DFT results

| Formula | Space group | Case | Theory | Calculated bandgap energy [eV] | experiment |
|---|---|---|---|---|---|
| TaNb2TiN4 | P3m1 | - | AM05 | 0.00 | - |
| Ga2Te5 | I4/m | uniaxial [001] strain of -2.4% | HSE06 | 1.66 | Ga2Te5 (I4/m): smallest direct gap = 1.36 eV (film, optical absorption corrected for scattering) |
| Ba2SrLa3Ca6 | I4mm | +3% (110) biaxial strain, out-of-plane dimension fixed | HISS | 0.00 | - |
| RuRh3 | Cmmm | - | LDA | 0.00 | - |
| InGaP2 | R3m | at the lattice parameters of InGaAs2 | HISS | 1.41 | unstrained InGaP2 (phase not stated): band gap = 1.8 eV |
| Al2B3N5 | R3m | pressurized to 5 GPa | SCAN0 | 5.14 | - |
| Ta6MoRh | Cmmm | - | PBEsol | 0.00 | - |
| CaAuZn2Si | I4mm | uniaxial [100] strain of -2.4% | HSE06 | 0.00 | - |
| Sn3GeSe4 | Cm | at 1 GPa | HSE06 | 0.83 | - |
| TlSbTe2 | R3m | - | HSE06 | 0.61 | - |
| Zr3S3SeTe2 | P31m | - | HSE06+D3(BJ) | 0.40 | - |
| VW2CN2 | C2 | - | PBEsol+DMFT | 0.00 | - |